Simulation summary

Ni-Al compound NiAl2 (space group Fm-3m) by GGA-PBEsol => bulk elastic modulus 120 GPa
Re2MoO9 (space group P4/mmm) by DFT-LDA => electronic density of states near the Fermi level (within about 0.4 eV) 0.162 states/eV per atom
Ca2BiTaO6 (calcium bismuth tantalum oxide) (space group P21/c) by r2SCAN meta-GGA => mean atomic volume 14.0 Å3/atom
CsMnCl3 (cesium manganese chloride) (space group R-3m) by DFT-LDA (remark: not the ground state) => E_f -1.73 eV atom⁻¹; vs experiment: formation enthalpy = -228.8 kcal/mol, or -1.984 eV/atom (CsMnCl3-I, rhombohedral, 298 K, solution calorimetry)
KBi2 (space group Fd-3m), +3.6% biaxial strain in the (001) plane by r2SCAN meta-GGA (remark: doubtful: the k-mesh, or the interpolation on it, may be too coarse) => crystal density 6.845 g/cc, average nearest-neighbour interatomic distance 3.512 angstrom, shortest K–X distance (X in the first shell) 3.826 angstrom, longest K bond length in the first coordination shell 4.167 angstrom, strain perpendicular to the (001) plane -4.853 %
MoTe2 (space group P21/m) by MS2 => electronic density of states near the Fermi level (within about 0.4 eV) 0.345 states/eV per atom
CsTiCl3 (cesium titanium chloride) (space group P63/mmc), (0001) in-plane biaxial strain of -1.5%, no out-of-plane cell relaxation by vdW-DF-cx => computed E_gap 0.00 eV
Ga2PAs (space group Pmn21), +1% biaxial strain in the (001) plane by GGA-PBEsol => direction-averaged hole mass mh (harmonic mean) 0.147 m_e, strain energy 1.636 meV/atom, average in-plane stress (tensile positive) 1.219 GPa
ordered MoS1.5Se0.5, freestanding sheet, uniaxial Δa/a0 = -0.75%, with a the shortest lattice vector by GGA-PBEsol (remark: doubtful) => conduction band minimum below the vacuum level 3.84 eV
K (space group Im-3m), at 4 GPa by GGA-PBE => lattice constant a 4.525 angstrom, crystal density 1.401 g/cc, average nearest-neighbour interatomic distance 3.919 angstrom, shortest K–X distance (X in the first shell) 3.919 angstrom, longest K bond length in the first coordination shell 3.919 angstrom, volume change -37.16 %; vs experiment: K (bcc, Im-3m) at ambient pressure: a = 5.33 Å; K (cubic, Im-3m) at ambient pressure: density = 0.851 g/cm³ (298 K)
HfMoN2 (space group P-6m2) by r2SCAN meta-GGA => mean atomic volume 12.6 Å3/atom
Nb2Se5 (space group I4/mmm) by GGA-PBEsol => mean atomic volume 38.9 Å3/atom
ordered InSb0.75P0.25 (space group P-43m) by AM05 => E_f -0.09 eV atom⁻¹
α-NaOH (space group Cmcm), -3% uniaxial strain along [010] by GGA-PBE => computed E_gap 2.95 eV
Nb-Ru-Co-Al compound NbRuCoAl (space group P4mm), ε_biax = -1.6% in the (001) plane by GGA-PBEsol (remark: without LO-TO splitting) => highest optical phonon frequency at Γ 374 1/cm
Na2O9Si3V (space group R3) by r2SCAN meta-GGA => highest spin magnetic moment among all atomic sites 1.090 μ_B
Cs3TiF7 (cesium titanium fluoride) (space group P4/mbm), ε_biax = -1.2% in the (001) plane by GGA-PBE => mean atomic volume 21.4 Å3/atom; vs experiment: unstrained Cs3TiF7 (P4/mbm): volume = 20.60 Å³/atom (diffraction)
Ni-Fe-Co compound NiFe2Co (space group P-6m2) by revTPSS => magnetic moment per atom 1.87 μB/atom
TaSe2 (tantalum selenide), freestanding sheet by DFT-LDA => electronic density of states near the Fermi level (within about 0.2 eV) 0.804 states/eV per atom
Cd2ZnSe3 (cadmium zinc selenide) (space group I-4m2), ε_biax = +1% in the (001) plane by PET-OMat-S (machine-learned potential) => strain energy 0.856 meV/atom, average in-plane stress (tensile positive) 0.484 GPa
Cs4SnS4 (cesium tin sulfide) (space group P-43m) by PET-MAD-S 1.6 (machine-learned potential) (remark: without LO-TO splitting) => highest optical phonon frequency at Γ 318 1/cm
Sn2SiS4 (space group P21/c) by DFT-LDA (remark: doubtful) => me* 0.85 m_e
Ba2ZrSnO6 (barium zirconium tin oxide) (space group Fm-3m), at p = 8 GPa by r2SCAN meta-GGA => H − H(P4/mmm) -8.25 meV/atom
NaLuS2 (sodium lutetium sulfide) (space group R-3m) by PET-OMat-S (machine-learned potential) => E_f -1.86 eV atom⁻¹